TiGeCSi (11-20) surface (P3m1), film 7.3 angstroms in thickness
functional: DFT (PBE)
electron affinity: 4.05 eV

InGa3Al2P6 (P1), neutral P interstitial, 24-atom cell
functional: DFT (PBEsol)
remark: doubtful
net spin magnetisation per cell: 0.000 μB
maximum spin magnetic moment on a single atom: 0.000 μB

MgGeN2 (10-10) surface (R-3m), film 5.1 angstroms in thickness
functional: HSE03
remark: doubtful: the step to a band edge, which was taken from another method's bands, may not hold here
calculated energy gap: 0.00 eV
observed: MgGeN2 (Pna21): band gap = 4.28 eV (film, optical transmittance)

SnSi4Ge5 (Cm), substitutional B on the Si site (BSi) (site 4 of 4), 1-in-12 replacement
functional: DFT (PBEsol)
substitutional energy: 0.77 eV